{"formula": "cristobalite-type BPO₄", "sg": "I4̄, #82", "case": "uniaxial [100] strain of +0.5%", "xc": "PBE+D3(BJ)", "theoretical minimum direct band gap [eV]": 8.158}
{"formula": "ordered W₀.₇₅Mo₀.₂₅Se₂", "sg": "P6̄m2, #187", "xc": "rSCAN", "theoretical minimum direct band gap [eV]": 1.302}
{"formula": "MgB2H8", "sg": "P42nm", "case": "+1% biaxial strain in the (100) plane, other dimensions held", "xc": "HSE06@PBE", "theoretical minimum direct band gap [eV]": 6.675}
{"formula": "Y4MgZnSe8", "sg": "F-43m", "case": "at 0.5 GPa", "xc": "PBE0@PBE", "theoretical minimum direct band gap [eV]": 2.251}
{"formula": "ordered AlAs₀.₅Sb₀.₅", "sg": "R3m, #160", "xc": "r2SCAN", "theoretical minimum direct band gap [eV]": 0.895}
{"formula": "ordered Sn₀.₅GeSi₁.₅N₄", "sg": "C2, #5", "case": "+1% isotropic strain within the (001) plane", "xc": "WC", "theoretical minimum direct band gap [eV]": 2.420}
{"formula": "GaNbC₂", "sg": "P6₃mc, #186", "xc": "r2SCAN", "theoretical minimum direct band gap [eV]": 1.215}
{"formula": "BaSrZr2O6", "sg": "R3m", "case": "+0.75% biaxial strain in the (0001) plane", "xc": "HSE06@PBE", "theoretical minimum direct band gap [eV]": 5.129}
{"formula": "ordered W₀.₅Mo₀.₅STe", "sg": "P3m1, #156", "case": "uniaxial [11̄00] strain of +1.6%", "xc": "GW (G0W0@PBE)", "theoretical minimum direct band gap [eV]": 1.659}
{"formula": "MgZnO2", "sg": "R3m", "case": "+0.5% biaxial strain in the (0001) plane", "xc": "GW (G0W0@PBEsol)", "theoretical minimum direct band gap [eV]": 3.224, "measured": "MgZnO2 (alloy, P63mc): band gap = 4.5 eV (film)"}
{"formula": "B₂NP", "sg": "P3m1, #156", "xc": "HSE06@PBE", "theoretical minimum direct band gap [eV]": 1.812}
{"formula": "TiSn3S8", "sg": "R-3m", "case": "+1.5% biaxial strain in the (0001) plane", "xc": "PBE", "theoretical minimum direct band gap [eV]": 0.537}